Simulation summary

BeZn4S4Se in R3m / PET-OMAD-S+D3(BJ) (machine-learned potential) (remark: without LO-TO splitting) / highest-frequency Γ mode without LO–TO splitting: 597 1/cm
cesium potassium sulfide CsKS in F-43m / PBEsol (remark: without LO-TO splitting) / highest-frequency Γ mode without LO–TO splitting: 146 1/cm
Ti-Pd compound Ti3Pd5 in P4/mmm, biaxial ε∥ = +1.5%, (001) plane / PBEsol (remark: without LO-TO splitting) / highest-frequency Γ mode without LO–TO splitting: 265 1/cm
Ca6S5Te in C2/m / PET-OMAD-S (machine-learned potential) (remark: without LO-TO splitting) / highest-frequency Γ mode without LO–TO splitting: 275 1/cm
Ti-Co-Cu-Al compound TiCoCuAl in Pmmm / EAM (force field) (remark: doubtful: it relaxed to a cell whose proportions differ from the given one's by over 8%; without LO-TO splitting) / highest-frequency Γ mode without LO–TO splitting: 302 1/cm
Hf-Au compound HfAu4 in I4/m / HSE06 (remark: without LO-TO splitting) / highest-frequency Γ mode without LO–TO splitting: 139 1/cm
Mg-Ti-Ga compound MgTiGa2 in P4/mmm / PBEsol (remark: without LO-TO splitting) / highest-frequency Γ mode without LO–TO splitting: 324 1/cm
manganese cobalt telluride MnCoTe in F-43m, -1.5% [111] uniaxial strain / r2SCAN (remark: without LO-TO splitting) / highest-frequency Γ mode without LO–TO splitting: 249 1/cm
C3BrN in P21/m / r²SCAN+D3(BJ) (remark: doubtful: it relaxed to a cell whose proportions differ from the given one's by over 8%; without LO-TO splitting) / highest-frequency Γ mode without LO–TO splitting: 2308 1/cm
Heusler Co2MnSb, at 3 GPa / PBEsol (remark: without LO-TO splitting) / highest-frequency Γ mode without LO–TO splitting: 248 1/cm
In2Al2AsSb3 in R3m, lattice parameters set to In2Al2PSb3 values / MACE-MPA-0 (machine-learned potential) (remark: without LO-TO splitting) / highest-frequency Γ mode without LO–TO splitting: 326 1/cm
Sn3Si7 in R3m, on the lattice of Ge3Si7 / r2SCAN (remark: without LO-TO splitting) / highest-frequency Γ mode without LO–TO splitting: 559 1/cm
Be2Zn3SSe4 in R3m, at 4 GPa / r2SCAN (remark: without LO-TO splitting) / highest-frequency Γ mode without LO–TO splitting: 576 1/cm
NaO3 in P21 / MACE-MPA-0 (machine-learned potential) (remark: without LO-TO splitting) / highest-frequency Γ mode without LO–TO splitting: 969 1/cm
indium aluminum oxide InAlO3 in R3m / SevenNet-0+D3(BJ) (machine-learned potential) (remark: without LO-TO splitting) / highest-frequency Γ mode without LO–TO splitting: 657 1/cm
silver gallium aluminum sulfide AgGa4AlS8 in P-42m, lattice parameters set to AgGa4AlSe8 values / r2SCAN (remark: without LO-TO splitting) / highest-frequency Γ mode without LO–TO splitting: 420 1/cm
Zn3Ag in Cmmm, on the lattice of Cd3Ag / PBEsol (remark: without LO-TO splitting) / highest-frequency Γ mode without LO–TO splitting: 80 1/cm
Al5N2P2Sb in R3m / PET-OMat-S (machine-learned potential) (remark: without LO-TO splitting) / highest-frequency Γ mode without LO–TO splitting: 693 1/cm
strontium calcium palladium silicide Sr2CaPd3Si6 in C2/m, lattice parameters set to Sr2CaNi3Si6 values / r2SCAN (remark: without LO-TO splitting) / highest-frequency Γ mode without LO–TO splitting: 406 1/cm
calcium palladium aluminum silicide CaPdAlSi2 in I-4m2, (100)-plane biaxial strain: +3.6%, cell clamped out of plane / SevenNet-l3i5 (machine-learned potential) (remark: without LO-TO splitting) / highest-frequency Γ mode without LO–TO splitting: 340 1/cm
CdSiBr6 in R-3 / PBEsol (remark: without LO-TO splitting) / highest-frequency Γ mode without LO–TO splitting: 306 1/cm
AgBTe2 in C2/m / PBEsol (remark: without LO-TO splitting) / highest-frequency Γ mode without LO–TO splitting: 988 1/cm
Y-Pd compound YPd7 in Fm-3m / GFN1-xTB (tight binding) (remark: without LO-TO splitting) / highest-frequency Γ mode without LO–TO splitting: 183 1/cm
potassium lithium antimonide KLi2Sb in Fm-3m / PBEsol (remark: without LO-TO splitting) / highest-frequency Γ mode without LO–TO splitting: 256 1/cm
Pt-Tl compound Pt5Tl in Cmmm / HSE06 (remark: without LO-TO splitting) / highest-frequency Γ mode without LO–TO splitting: 175 1/cm
hafnium zirconium nickel sulfide HfZrNiS4 in Cm, biaxial ε∥ = -1%, (001) plane / PBEsol (remark: without LO-TO splitting) / highest-frequency Γ mode without LO–TO splitting: 393 1/cm
ScInSb2Te6 in R3m / r²SCAN+rVV10 (remark: without LO-TO splitting) / highest-frequency Γ mode without LO–TO splitting: 234 1/cm
InAlSe3 in C2/m, at 1.5 GPa / HSE06+D3(BJ) (remark: without LO-TO splitting) / highest-frequency Γ mode without LO–TO splitting: 411 1/cm
ordered MgSe0.5Te0.5 in P3m1 / r2SCAN (remark: without LO-TO splitting) / highest-frequency Γ mode without LO–TO splitting: 296 1/cm
RbAsH2 in Imm2 / PBEsol (remark: without LO-TO splitting) / highest-frequency Γ mode without LO–TO splitting: 2047 1/cm
BN in Fmm2 / vdW-DF3-opt2 (remark: without LO-TO splitting) / highest-frequency Γ mode without LO–TO splitting: 1351 1/cm; vs lab value: BN (hexagonal, P63/mmc): highest zone-centre phonon = 1370 cm⁻¹ (Lorentz oscillator parameters from literature infrared data)
Y2InSbO7 in Ama2 / MACE-MPA-0 (machine-learned potential) (remark: without LO-TO splitting) / highest-frequency Γ mode without LO–TO splitting: 785 1/cm